Calculated properties

Formula	Symmetry	Functional	Remark	Result	experiment
Mn4NBr5	I-4	r2SCAN+U+rVV10	-	formation energy from the elements -0.90 eV/atom	-
ordered Cs0.5Na1.5ThF6	P-1	r²SCAN	-	magnetic moment per atom 0.00 μ_B/atom	-
Cu2PtCl6	C2/m	HSE06	-	calculated E_g 1.16 eV	-
Cr2P2O7	C2/m	r²SCAN	-	largest local moment 3.09 μ_B; spontaneous magnetization 0.00 T; energy advantage of parallel spin alignment over the best alternative arrangement -9 meV per magnetic atom	-
Ni9O10	C2/m	r2SCAN+U	-	volume per atom 9.4 A^3/atom	-
ZnGeF6	P42nm	HSE06	-	volume per atom 12.4 A^3/atom	-
ordered Cs0.5K0.5PaSi2O7	Amm2	r²SCAN	-	theoretical density 4.28 g/cm³; formation energy ΔE_cp relative to the most competing phases -19 meV per atom; cohesive energy E_c 6.51 eV/atom	-
MnTa3O6	P63/mcm	PBE	-	volume per atom 12.5 A^3/atom	-
Cs2KCrF6	Fm-3m	PBE	-	magnetic moment per atom 0.30 μ_B/atom	-
Cs2Sb	I4/m	r2SCAN+rVV10	-	volume per atom 52.9 A^3/atom	Cs2Sb (Pnma): volume 46.27 Å³/atom (diffraction)
LiDyO2	Pnma	HSE06	4f levels left out	calculated E_g 6.30 eV	-
Tl2PbO2	Pnma	HSE06	-	calculated direct band gap 1.24 eV	-
KCuNiF6	P4/nmm	r2SCAN+U	-	largest local moment 1.54 μ_B; spontaneous magnetization 0.00 T; spin polarization ratio at the Fermi energy (absolute value) 0.0 %	-
YRhIr	Imma	r²SCAN	-	formation energy from the elements -0.83 eV/atom	-
Cs2MnF6	Fm-3m	r2SCAN+rVV10	the magnetic order is undecided	magnetic moment per atom 0.33 μ_B/atom	-
CsLiCdS2	P3m1	r²SCAN	-	calculated E_g 2.09 eV	-
LiPrO2	I4/mcm	r²SCAN	-	volume per atom 11.9 A^3/atom	-
CsSn2Br5	I4/mcm	the RPA on formation and cohesion (on PBEsol's orbitals)	-	RPA cohesive energy 2.69 eV/atom	-
RbY2H7	P-3m1	PBE	-	magnetic moment per atom 0.00 μ_B/atom	-
MnTc2N3	P4/mmm	r²SCAN	-	formation energy from the elements -0.12 eV/atom	-
SrCoFeO4	Cc	r²SCAN	-	theoretical density 4.37 g/cm³; formation energy ΔE_cp relative to the most competing phases 76 meV per atom; cohesive energy E_c 5.17 eV/atom	-
RbTiCl4	Cmc21	r2SCAN+U+rVV10	-	calculated direct band gap 1.75 eV	-
K2LiCuF6	Fm-3m	r²SCAN	-	transport spin polarization for the optimal current direction 0.0 %; largest altermagnetic splitting between spin-up and spin-down bands 0.00 eV; average altermagnetic spin splitting 0.000 eV	-
Bi2Sn2Te2S3	P-3m1	r2SCAN+rVV10	-	volume per atom 28.4 A^3/atom	-